* HfSnS2Se2 [Pm]: PET-OMAD-S+D3(BJ) (machine-learned potential) energy of formation -0.94 eV per atom
* Mn4CrGaO7 (manganese chromium gallium oxide) [P63/mmc]: PBE+U largest spin moment on one atom 4.560 μB
* In2AlN2Sb [I-4m2]: GGA-PBE density 5.960 g/cm³, mean distance to the nearest neighbour 2.232 Å, lattice constant a 3.267 Å, lattice constant c 21.22 Å, mean distance from the N site to its 4 nearest neighbours 2.052 Å
* InGaAl2Sb4 [Pmm2], at 1 GPa: r2SCAN+D4 hole mass (harmonic mean over directions) 0.142 m_e
* AuAg8In2Sb (gold silver indium antimonide) [Amm2]: MACE-MPA-0 (machine-learned potential) energy of formation -0.01 eV per atom
* SnGe3O8 [Immm], -2.4% uniaxial strain along [010]: rigid-ion Morse (force field) energy relative to the unstrained cell 7.783 meV/atom, uniaxial stress, positive in tension -10.59 GPa
* Co5Ge2Si3 [P4/mmm], at 8 GPa: r²SCAN density of states within about 0.2 eV of the Fermi level 0.311 states/eV per atom, spin polarisation near the Fermi level -17.01 %, largest spin moment on one atom 0.905 μB
* HfNb3WC5 (hafnium niobium tungsten carbide) [R3m]: GGA-PBEsol volume 11.1 Å³ per atom
* Mg4VN4 (magnesium vanadium nitride) [P-43m]: MACE-MPA-0 (machine-learned potential) shear modulus (Hill average) 78.36 GPa, Young's modulus (Hill average) 195.2 GPa, elastic constant C11 248.5 GPa, elastic constant C12 67.27 GPa, elastic constant C44 71.10 GPa, Poisson's ratio (Hill average) 0.245
* NaYO2 (sodium yttrium oxide) [R-3m]: GGA-PBEsol energy of formation -2.87 eV per atom
* ZrTaVSi6 [P2], +1.5% uniaxial strain along [010]: GGA-PBE volume 14.9 Å³ per atom
* In2Al3P2As3 [R3m], -1% biaxial strain in the (11-20) plane: GGA-PBEsol computed band gap 0.82 eV
* Li4Cl3Br [P4/mmm]: PW91 computed smallest direct gap 3.994 eV
* YScTa2O8 (yttrium scandium tantalum oxide) [Cm]: GGA-PBEsol (remark: doubtful) mean electron mass 1.98 electron masses
* W2Mo2SeTe7 [P3m1], -3% biaxial strain in the (0001) plane: rev-vdW-DF2 strain normal to the (0001) plane 1.535 %
* B2 AuZn [Pm-3m]: MS2 volume 15.3 Å³ per atom [experimental value: volume = 15.58 Å³/atom (diffraction)]
* SiO2 [I41/amd]: WC volume 8.7 Å³ per atom [experimental value: SiO2 (P3121): volume = 12.62 Å³/atom (diffraction)]
* Cu2FeNiO4 (copper iron nickel oxide) [P2/c]: PBE+U volume 11.5 Å³ per atom
* PtCo3Si4 (platinum cobalt silicide) [Amm2], +1.5% biaxial strain in the (010) plane: MACE-MPA-0 (machine-learned potential) energy relative to the unstrained cell 3.232 meV/atom, mean in-plane stress, positive in tension 2.895 GPa
* Hf5S2Se8 [P3m1]: PBE+D3(BJ) volume 23.7 Å³ per atom
* MgCd2HgS4 [Cm]: HSE06@PBE computed smallest direct gap 2.034 eV
* CSi9 [I-4]: GGA-PBEsol volume 17.6 Å³ per atom
* WMoN2 [Imm2], +1% uniaxial strain along [010], other dimensions held: MACE-MPA-0 (machine-learned potential) energy relative to the unstrained cell 2.881 meV/atom, uniaxial stress, positive in tension 9.161 GPa
* HgZnS2 (mercury zinc sulfide) [P3m1], +0.5% biaxial strain in the (10-10) plane: Stillinger-Weber (force field) energy relative to the unstrained cell 0.435 meV/atom, mean in-plane stress, positive in tension 0.629 GPa